r2SCAN predicts that HfGe2 in Cmcm (-2% uniaxial strain along [001]) has a frequency of the lowest Γ-point optical mode (negative values denote imaginary frequencies) of 74.95 cm^-1.
PET-MAD-S 1.6 (machine-learned potential) predicts that LiCuP₂ in C2/m has a ΔH_f of -0.23 eV per atom.
r2SCAN gives Ba2AlTaO6 in Fm-3m (at 8 GPa) a lattice parameter a of 7.866 Å, a ρ of 7.897 g/cm^3, an average distance from each atom to its closest neighbor of 2.114 Å, a smallest first-neighbour distance of barium of 2.781 Å, a d_max from Ba to its first coordination shell of 2.781 Å and a (V − V_0)/V_0 of -4.011 %.
TPSS gives Cs2SrH4 in I4/mmm a ΔH_f of -0.35 eV per atom.
PBEsol predicts that K2Zn2AsSb in P-6m2 has a ΔH_f of -0.38 eV per atom.
PBEsol gives BaSrTe₂ in R3̄m (+1.5% uniaxial strain along [11-20]) (remark: without LO-TO splitting) an ω_max(Γ) of 132 cm^-1.
PET-OMat-S (machine-learned potential) gives Zn5SSe3Te in Imm2 a frequency of the lowest Γ-point optical mode (negative values denote imaginary frequencies) of 45.32 cm^-1, a directionally averaged lattice thermal conductivity κ_L at 300 K of 8.037 W/(m·K) and a Tr(κ_L)/3 at 300 K with zero isotopic mass variance of 8.277 W/(m·K).
PET-OMat-S (machine-learned potential) gives CsHS in P2₁/m an average volume per atom of 32.4 Å³/atom.
PBEsol+DMFT predicts that NiAu₂In in P4/mmm has a max. long-lived d moment (PM state) of 0.135 Bohr magnetons, a max. instantaneous d moment of 0.976 Bohr magnetons and a mass enhancement m*/m of 1.479.
PBEsol gives LiTiPdAl in F-43m a calculated band gap of 0.86 eV.
PET-OMAD-S (machine-learned potential) predicts that RbBaHgAs in F4̄3m has a polycrystalline longitudinal sound velocity of 2.739 km s⁻¹, a transverse acoustic velocity v_T in polycrystalline form of 1.571 km s⁻¹ and a Debye temperature from elastic constants of 163.1 K.
r2SCAN+D3(BJ)-ATM predicts that La₃BiS₃ in C2/m has a ΔH_f of -2.13 eV per atom.
PBEsol predicts that Rb3LaCl6 in C2/m has an average volume per atom of 36.3 Å³/atom.
PBE0-1/3 gives PbSnSSe in R3m (+2.4% biaxial strain in the (0001) plane) an average volume per atom of 27.7 Å³/atom.
HSE06 gives TiAlO₃ in R3̄ (+1% biaxial strain in the (0001) plane) (remark: doubtful: the cells may be in different spin or electronic states, so their differences needn't come from the stated change) a maximum site-projected spin moment of 0.861 Bohr magnetons.
HSE06 predicts that Y₆MoO₁₂ in R3̄ (-3% uniaxial strain along [11-20]) has a calculated band gap of 3.62 eV.
PBEsol predicts that GaAl₃N₂P₂ in Pm (+1.5% uniaxial strain along [001]) has a strain energy E_s of 1.644 meV atom⁻¹ and a stress along the uniaxial loading direction (positive for tension) of 2.471 GPa.
LDA predicts that Cu2ZnI2Cl2 in Cmm2 has an average volume per atom of 24.2 Å³/atom.
PBEsol predicts that IrSi in P21/c has an average volume per atom of 13.6 Å³/atom. As measured, IrSi (Pnma) has a volume of 13.99 Å³/atom (diffraction).
r2SCAN predicts that Mg3Cd3SeTe5 in P3m1 has a ΔH_f of -0.85 eV per atom.
r2SCAN predicts that Heusler FeCo₂Ga (+1.5% uniaxial strain along [111]) has a frequency of the lowest Γ-point optical mode (negative values denote imaginary frequencies) of 213.9 cm^-1.
r2SCAN predicts that TiPd₂ in I4/mmm (-3% uniaxial strain along [001], other dimensions held) has an average distance from each atom to its closest neighbor of 2.658 Å, a smallest first-neighbour distance of palladium of 2.658 Å and a d_max from Pd to its first coordination shell of 3.247 Å.
PBEsol predicts that LaYRu₂Si₂ in P4mm has a ΔH_f of -0.82 eV per atom.
MS0 predicts that MgSeO₄ in I4̄ (+1.5% biaxial strain in the (001) plane, other dimensions held) has a calculated band gap of 4.70 eV.
r2SCAN gives BaSr₃H₄N₄ in Imm2 an average high-frequency dielectric constant of 4.091 and a long-wavelength refractive index n_∞ averaged over polarisation directions of 2.023.
optB88-vdW predicts that La2Rh in Fm-3m has a frequency of the lowest Γ-point optical mode (negative values denote imaginary frequencies) of 98.97 cm^-1.
PBEsol predicts that V₂WRu in Fm3̄m (at 3 GPa) has a mean density of states in a window of roughly ±0.2 eV centred on E_F of 0.568 states/eV per atom and an average Fermi velocity of 3.268 10⁵ m/s.
r2SCAN+D3(BJ) gives TaNbO₂Br₄I₂ in Cm (+1.6% uniaxial strain along [001], other dimensions held) a frequency of the lowest Γ-point optical mode (negative values denote imaginary frequencies) of -122.8 cm^-1.
r2SCAN gives Ca₄AsSbO in I4mm a direction-averaged hole mass m_h (harmonic mean) of 0.340 m₀.
r2SCAN predicts that zincblende CoN (at 9 GPa) has a lattice parameter a of 4.171 Å, a ρ of 6.677 g/cm^3, an average distance from each atom to its closest neighbor of 1.806 Å, a smallest first-neighbour distance of nitrogen of 1.806 Å, a d_max from N to its first coordination shell of 1.806 Å and a (V − V_0)/V_0 of -3.051 %. When CoN (zincblende, F-43m) at ambient pressure is measured, a = 4.297 Å.
PBEsol gives Ca₃Zr₂TiN₆ in C2/m a ΔH_f of -1.60 eV per atom.
r2SCAN gives TaNb₂Os₃Rh₆ in C2/m an average volume per atom of 14.6 Å³/atom.